DFT results

| compound | symmetry | case | functional | remark | result | observed |
|---|---|---|---|---|---|---|
| Fe$_2$Pd$_7$Pt$_3$ | C2/m, monoclinic | under +5.4% shear between [010] and [100] | vdW-DF-cx | - | density of states within about 0.4 eV of the Fermi level 1.034 states/eV per atom; spin polarisation near the Fermi level -22.01 %; largest spin moment on one atom 3.212 μB | - |
| IrSiZr | Pnma, orthorhombic | - | PET-OMAD-S (machine-learned potential) | - | energy relative to the P-62m structure -42.54 meV/atom | - |
| Mo$_3$Ta$_3$W$_2$ | Immm, orthorhombic | +2.4% axial strain in the [010] direction | r2SCAN | - | longest distance from W to its first shell of neighbours 3.225 Å; mean transverse strain -0.753 % | - |
| N$_2$PbSiSn$_4$ | P2/m, monoclinic | - | HISS | - | theoretical band gap 0.0 eV | - |
| YCrRh6 | P4/mmm | - | HSE06 | - | density of states within about 0.2 eV of the Fermi level 0.520 states/eV per atom | - |
| C2H6Cl5TaTe | Cmc21 | at 4 GPa | RS-DDH | - | theoretical band gap 3.1 eV | - |
| Cl$_4$O$_2$PuRb$_2$ | C2/m, monoclinic | - | r2SCAN | - | volume 27 Å³/atom | volume 26.12 Å³/atom (100 K, diffraction) |
| CuGa$_2$Sc | Cmcm, orthorhombic | - | HSE12 | - | theoretical band gap 0.0 eV | - |
| Cd2Pb3S3Se2 | Imm2 | on the lattice of Cd2Hg3S3Se2 | r2SCAN | - | hole mass (harmonic mean over directions) 1.316 m_e | - |
| AlGa$_2$N$_4$Sc | Pm, monoclinic | at 2 gigapascals | PBEsol | - | volume 12 Å³/atom | - |
| AlAsSSi | P3m1, trigonal | -1% equibiaxial strain in (0001) | LAK | - | onset of strong absorption (10 per μm) 3.247 eV; reflectance at 589 nm 23.54 %; refractive index at 589 nm 2.885; extinction coefficient at 589 nm 0.000; refractive index at 193 nm 2.377; extinction coefficient at 193 nm 1.889 | - |
| GdGeSiZn$_2$ | P4/nmm, tetragonal | - | LDA | - | theoretical band gap 0.0 eV | - |
| Ge$_2$NiPd | P2$_1$/m, monoclinic | -1.2% axial strain in the [001] direction | HISS | - | density of states within about 0.2 eV of the Fermi level 0.236 states/eV per atom | - |
| C4H9Cl2F3O3PSeSb | P21/c | on the lattice of C4H9Cl2F3O3PSSb | HSE06+D3(BJ) | - | theoretical band gap 4.6 eV | - |
| Ag$_2$Cl$_6$NaY | R3, rhombohedral | - | MACE-MPA-0 (machine-learned potential) | without LO-TO splitting | highest zone-center phonon 247 cm-1 | - |
| Sr5Te4Se | C2/m | - | MACE-MPA-0 (machine-learned potential) | - | bulk modulus 35 GPa | - |
| BV$_2$ | I4/mcm, tetragonal | at 10 gigapascals | LAK | - | density of states within about 0.2 eV of the Fermi level 0.524 states/eV per atom | - |
| Au$_3$CuIn$_2$ | P3m1, trigonal | using the Au$_3$AgIn$_2$ cell parameters | optB88-vdW | - | density of states within about 0.2 eV of the Fermi level 0.341 states/eV per atom | - |
| CrAl | Pm-3m | - | PBEsol+SOC | not the ground state | magnetic moment 1.3 μB/atom | - |
| Nb3Ru | Cmcm | +1% biaxial strain in the (001) plane | r2SCAN | - | longest distance from Nb to its first shell of neighbours 2.823 Å; strain normal to the (001) plane -1.006 % | - |
| O$_8$SiSn$_2$Zn$_2$ | C2/m, monoclinic | - | MACE-MPA-0 (machine-learned potential) | - | volume 13 Å³/atom | - |
| HfLaO$_6$Sb | P312, trigonal | - | r2SCAN | - | onset of strong absorption (10 per μm) 4.991 eV; reflectance at 589 nm 10.94 %; refractive index at 589 nm 1.989; extinction coefficient at 589 nm 0.000; refractive index at 193 nm 2.317; extinction coefficient at 193 nm 0.470 | - |
| CaCoPtSi$_2$ | I$\bar{4}$m2, tetragonal | - | SevenNet-0 (machine-learned potential) | - | formation energy -0.8 eV/atom | - |
| CaRb$_2$Se$_4$Sn$_2$ | C2/m, monoclinic | - | r2SCAN | - | volume 32 Å³/atom | - |